Simulation summary

crystal  space group  system  method  remark  result  observed
PtZrSi2  #31  -  PW91  -  density of states within about 0.2 eV of the Fermi level 0.266 states/eV per atom  -
ordered Zn3Si0.5Ge0.5O  #44  -  DFT (PBE)  -  density of states within about 0.2 eV of the Fermi level 0.215 states/eV per atom  -
ordered Hf0.5Ti0.5GeSi  #22  +1.6% biaxial strain in the (010) plane, other dimensions held  DFT (PBEsol)  -  density of states within about 0.2 eV of the Fermi level 0.356 states/eV per atom; energy relative to the unstrained cell 9.635 meV/atom; mean in-plane stress, positive in tension 5.758 GPa  -
AlNbTiC  #187  -  DFT (PBEsol)  -  density of states within about 0.2 eV of the Fermi level 0.340 states/eV per atom; shear modulus (Hill average) 119.3 GPa; Young's modulus (Hill average) 289.5 GPa; elastic constant C11 329.1 GPa; elastic constant C12 96.49 GPa; elastic constant C13 95.82 GPa  -
WMoSi4  C2/m  -  DFT (PBE)  -  density of states within about 0.2 eV of the Fermi level 0.085 states/eV per atom  -
rutile VO2  P42/mnm  -  r2SCAN meta-GGA  -  density of states within about 0.2 eV of the Fermi level 0.451 states/eV per atom; spin polarisation near the Fermi level 100 %; largest spin moment on one atom 0.888 μB  -
InAu  #65  -  PBE+D3(BJ)  -  density of states within about 0.2 eV of the Fermi level 0.408 states/eV per atom; mean Fermi velocity 9.109 10⁵ m/s  -
PbPd2Y2  #127  +1% uniaxial strain along [001]  r2SCAN meta-GGA  doubtful  density of states within about 0.2 eV of the Fermi level 0.497 states/eV per atom  -
Ta3W2  #69  -3% uniaxial strain along [100]  r2SCAN meta-GGA  -  density of states within about 0.2 eV of the Fermi level 0.823 states/eV per atom; energy relative to the unstrained cell 12.76 meV/atom; uniaxial stress, positive in tension -7.863 GPa  -
L12 Fe3Pt  Pm-3m  -1% uniaxial strain along [001]  TPSS  -  density of states within about 0.2 eV of the Fermi level 1.054 states/eV per atom; spin polarisation near the Fermi level -50.81 %; largest spin moment on one atom 2.638 μB  unstrained Fe3Pt (Pm-3m): ordered moment = 2.7 μB (for Fe)
hcp Cu  -  +2% biaxial strain in the (0001) plane, other dimensions held  DFT-LDA  -  density of states within about 0.2 eV of the Fermi level 0.318 states/eV per atom; mean Fermi velocity 10.08 10⁵ m/s; mean in-plane stress, positive in tension 7.722 GPa  -
BaCaSb4  Pm  -  PW91  -  density of states within about 0.2 eV of the Fermi level 0.255 states/eV per atom  -